KH3F4 (R-3c): theory against experiment

Volume
- calculated, r2SCAN+rVV10: 11.07 Å³/atom
- calculated, PBE: 12.96 Å³/atom
- calculated, r2SCAN: 11.48 Å³/atom
- measured: 11.86 Å³/atom (diffraction)

Formation energy
- calculated, r2SCAN+rVV10: -2.114 eV/atom
- calculated, r2SCAN: -2.083 eV/atom
- calculated, PBE: -1.978 eV/atom
- measured: -1577 kJ/mol, or -2.043 eV/atom (formation enthalpy, 298.15 K, National Bureau of Standards evaluated thermochemical data)

Lattice constant a
- calculated, PBE: 7.434 Å
- measured: 7.458 Å (diffraction)

Lattice constant c
- calculated, PBE: 12.9 Å
- measured: 11.818 Å (crystal structure determination)